First-principles data

zinc-blende gallium(III) phosphide by GW (G0W0 from PBE) → calculated Eg (direct) 2.453 eV [experiment: smallest direct gap = 2.9 eV (sphalerite)]
NbTiSi2 [Cmmm] by LAK (remark: doubtful: it includes the strain energy of another functional's geometry) → ΔHf -0.36 eV per atom
wurtzite aluminium antimonide, (10-10) plane strained biaxially by -2% by PET-OMat-S (machine-learned potential) → average volume per atom 29.4 Å^3/atom [experiment: unstrained AlSb (F-43m): volume = 28.86 Å³/atom (diffraction)]
Ta2VC3 [Immm, orthorhombic] by DFT-PBEsol → average volume per atom 10.4 Å^3/atom